Computed values

LDA predicts that a nanosheet of InSbTe$_3$ (space group R3m) (thickness 1 layer) has a theoretical band gap E$_g$ of 0.22 eV.
HSE03 predicts that the (11-20) surface of AgHF2 (space group R-3m) (5.6 Å film) has a theoretical band gap E$_g$ of 3.69 eV.
HSE06 predicts that a nanosheet of InGaSe$_2$ has a theoretical band gap E$_g$ of 2.55 eV.
PBEsol predicts that HgMg$_3$S$_2$Se$_2$ (space group Amm2) has a theoretical band gap E$_g$ of 1.31 eV.
PBE0@PBE gives a nanosheet of PtPdSe$_2$S$_2$ a theoretical band gap E$_g$ of 2.78 eV.
Experiment gives bulk AgInO2 (α, delafossite, R-3m) a band gap of 1.92 eV. PW91 gives the (10-10) surface of delafossite AgInO2 (space group R-3m) (3.9 Å film) a theoretical band gap E$_g$ of 0.00 eV.
HSE03 predicts that Ta3NbP4 (space group C2) has a theoretical band gap E$_g$ of 0.00 eV.
r2SCAN gives the (11$\bar{2}$0) facet of MgCd$_3$S$_2$Te$_2$ (space group R3m) (film thickness 8.7 Å) a theoretical band gap E$_g$ of 2.00 eV.
HSE06@PBE predicts that the (110) surface of Li3PS2Se2 (space group Fmm2) (11.6 Å film) (remark: doubtful: the step to a band edge, which was taken from another method's bands, may not hold here) has a theoretical band gap E$_g$ of 3.22 eV.
In the lab, AlP (F-43m) shows a band gap of 2.45 eV (300 K). LAK gives AlP (space group C2/m) a theoretical band gap E$_g$ of 1.32 eV.
revPBE+D3(BJ) gives a nanosheet of PbSnO$_2$ (space group P4/nmm) (thickness of 4 layers) a theoretical band gap E$_g$ of 0.69 eV.
PBEsol predicts that the (001) surface of NiBi2 (space group C2/m) (10.9 Å film) has a theoretical band gap E$_g$ of 0.00 eV.
r2SCAN predicts that the (101) facet of CuO (space group P4$_2$/mmc) (film thickness 10.3 Å) has a theoretical band gap E$_g$ of 0.00 eV.
Measurements on bulk LiGe2N3 (Cmc21) find a band gap of 4.16 eV. HSE06+D3(BJ) predicts that the (110) facet of LiGe$_2$N$_3$ (space group Cmc2$_1$) (film thickness 9.6 Å) has a theoretical band gap E$_g$ of 3.79 eV.
PBEsol predicts that SrPdPtAs2 (space group P4/nmm) has a theoretical band gap E$_g$ of 0.00 eV.
Experiment gives bulk AlN (zinc blende, F-43m) a band gap of 5.34 eV (indirect). r2SCAN predicts that the (110) facet of AlN (space group F$\bar{4}$3m) (film thickness 20.1 Å) has a theoretical band gap E$_g$ of 3.32 eV.
PW91 gives Nb$_6$BiSb (space group Pm$\bar{3}$) a theoretical band gap E$_g$ of 0.00 eV.
In the lab, bulk FeTe2 (Pnnm) shows a band gap of 0.35 eV (electrical transport). PBE predicts that the (001) facet of orthorhombic FeTe$_2$ (film thickness 9.6 Å) (remark: doubtful) has a theoretical band gap E$_g$ of 0.00 eV.
RPBE predicts that the (100) surface of B11 TiAg (space group P4/nmm) (7.2 Å film) has a theoretical band gap E$_g$ of 0.00 eV.
PBE predicts that the (110) facet of ZrTiGe$_2$Si$_2$ (space group F222) (film thickness 8.8 Å) has a theoretical band gap E$_g$ of 0.00 eV.
LDA predicts that the (001) facet of CuAuSn (space group I4/mmm) (film thickness 19.2 Å) has a theoretical band gap E$_g$ of 0.00 eV.
RPBE gives a (10$\bar{1}$0) slab of Sr (~7 Å thick) a theoretical band gap E$_g$ of 0.00 eV.
r2SCAN gives a nanosheet of ScFeCl$_6$ a theoretical band gap E$_g$ of 1.60 eV.
PBE+D3(BJ) gives β-HfNI a theoretical band gap E$_g$ of 0.94 eV.
In the lab, bulk Pd (Fm-3m) shows a band gap of 0 eV (a metal, no gap). LDA predicts that the (111) facet of fcc Pd (film thickness 4.5 Å) has a theoretical band gap E$_g$ of 0.00 eV.
optB88-vdW predicts that TaNi3 (space group Pmmn) has a theoretical band gap E$_g$ of 0.00 eV.
PBE gives NiPtPdAu (space group Cm) a theoretical band gap E$_g$ of 0.00 eV.
LDA predicts that the (100) facet of GaAl (space group C2/m) (film thickness 18.9 Å) has a theoretical band gap E$_g$ of 0.00 eV.
Experimentally, Si0.5Ge0.5 (alloy, amorphous) has an optical gap of 1.45 eV (film, hydrogenated a-Si,Ge:H, about 50 at.% Ge, glow discharge, Tauc plot). PBEsol predicts that the (110) surface of zinc-blende SiGe (space group F-43m) (9.8 Å film, hydrogen-capped) has a theoretical band gap E$_g$ of 0.98 eV.
r2SCAN gives Mg2SnZnO4 (space group P4/mmm) a theoretical band gap E$_g$ of 0.00 eV.
r2SCAN gives the (100) facet of AlWMo (space group I4mm) (film thickness 4.8 Å) a theoretical band gap E$_g$ of 0.00 eV.
LDA gives the (11$\bar{2}$0) facet of BaCO$_3$ (space group R3m) (film thickness 8.1 Å) a theoretical band gap E$_g$ of 3.84 eV.